Q: What does DFT (LDA) give for 1T-TiS2 (P-3m1, #164) (-1% uniaxial strain parallel to [11-20])?
A: The density of states within about 0.2 eV of the Fermi energy is 0.240 states/eV per atom, the average Fermi velocity is 3.954 10⁵ m/s, the strain energy is 0.883 meV per atom and the longitudinal stress in uniaxial tension (+) or compression (−) is -1.563 GPa.

Q: What does DFT-PBEsol give for Bi4O7 (P-1, #2) (biaxial ε∥ = -1.5%, (100) plane) (remark: doubtful)?
A: The static dielectric constant is 36.0.

Q: What does SevenNet-0 (machine-learned potential) give for Ba4C3F (Pm-3m, #221) (remark: doubtful: the cell is unstable against strain in DFT)?
A: The compression modulus is 46 GPa.

Q: What does DFT (LDA) give for Pb2ZnO2I2 (C2/m, #12)?
A: The compression modulus is 42 GPa.

Q: What does GAM give for CsAlSi (P-6m2)?
A: The E_f is 0.47 eV/atom.

Task: estimate the DFT (LDA) result for Sc3AlO (P63/mmc, #194).
Answer: volume per atom 16.1 Å³ per atom

Task: estimate the HSE12s result for LaLiSTe (R-3m, #166).
Answer: computed minimum vertical band gap 3.253 eV

Task: estimate the DFT-PBEsol result for Pt5GeSi3 (Amm2, #38).
Answer: density of states within about 0.2 eV of the Fermi energy 0.342 states/eV per atom

Q: What does DFT-PBEsol give for TbZnSn2 (P4/nmm, #129)?
A: The E_f is -0.53 eV/atom.

Q: What does vdW-DF-cx give for SrAg2GaSn (I4mm, #107)?
A: The E_f is -0.37 eV/atom.

Task: estimate the r2SCAN+D3(BJ) result for Al3AsSb2 (P3m1, #156) (biaxial ε∥ = -0.8%, (0001) plane).
Answer: computed minimum vertical band gap 0.893 eV

Q: What does DFT (LDA) give for Ta8Co3Si (P422, #89) (remark: doubtful: it includes the strain energy of another functional's geometry)?
A: The alloy formation enthalpy from the I4/mcm parent compounds Ta2Si and Ta2Co is -2.452 meV per atom.

Q: What does rev-vdW-DF2 give for germanane (GeH) (P-3m1, #164) (at the lattice parameters of SiH)?
A: The computed minimum vertical band gap is 1.369 eV.

Task: estimate the r2SCAN+rVV10 result for Hf3ZrN4 (Pmm2, #25).
Answer: computed electronic band gap 0.00 eV

Q: What does RS-DDH give for TiO2 (Pmn21, #31) (at the lattice parameters of HfO2)?
A: The computed electronic band gap is 3.17 eV.
In the lab, unstrained TiO2 (phase not stated) shows a band gap of 3.2 eV.

Q: What does HISS give for Ag3PS4 (Pmn21)?
A: The computed minimum vertical band gap is 2.822 eV.
When it is measured, the band gap is 2.43 eV (powder, diffuse reflectance).

Task: estimate the DFT-PBEsol result for HfSb2 (I4/mcm, #140).
Answer: Voigt-Reuss-Hill Poisson ratio ν_VRH 0.267, isotropic aggregate VP 4.139 km s⁻¹, S-wave velocity of the polycrystalline material 2.334 km s⁻¹ and Debye temperature from elastic constants 271.4 K

Q: What does DD-r2SCANH give for SrCaNBr (R-3m) (on the lattice of SrCaNI)?
A: The computed electronic band gap is 3.68 eV.

Task: estimate the DFT-HSE06 result for La2ZnAl3 (R-3m, #166).
Answer: compression modulus 66 GPa

Task: estimate the HSEsol result for SrLaO4 (Cm, #8).
Answer: density of states within about 0.2 eV of the Fermi energy 0.484 states/eV per atom

Task: estimate the DFT-r2SCAN result for Zr2ZnIn (I4/mmm, #139).
Answer: ab-plane electron-phonon resistivity at room temperature 22.22 μΩ cm, c-axis resistivity due to electron-phonon scattering at room temperature 57.84 μΩ cm, dimensionless electron–phonon coupling λel-ph 0.465 and conduction-electron mean free path at room temperature 5.079 nm

Q: What does DFT-r2SCAN give for TaVCu6Zn4 (I4/mmm, #139) (+3.6% shear, axes [110] and [001])?
A: The ⟨dNN⟩ is 2.556 Å, the shortest bond length from Ta to its first coordination sphere is 2.656 Å and the distance from Ta to its farthest first-shell neighbor is 2.720 Å.

Task: estimate the PET-MAD-S 1.6 (machine-learned potential) result for HfZrCS (P63mc, #186).
Answer: lowest optical phonon frequency at Γ (imaginary shown as negative) 76.65 cm⁻¹

Q: What does DFT-r2SCAN give for Pb2CdSnTe4 (R-3m, #166)?
A: The effective mass of electrons is 0.13 m₀.